{"compound": "indium monotelluride", "space_group": "P6₃/mmc", "system": "two-dimensional crystal, 2 ML", "method": "PBE+D3(BJ)", "calculated band gap [eV]": 1.0, "experiment": "InTe (P63/mmc): band gap = 2.1 eV (film, 1 layer, scanning tunnelling spectroscopy)"}